Simulation summary

[LDA] MgTiO3 (Cm): cell volume per atom = 10 Å³ per atom; vs observed: MgTiO3 (R-3): volume = 10.25 Å³/atom (diffraction)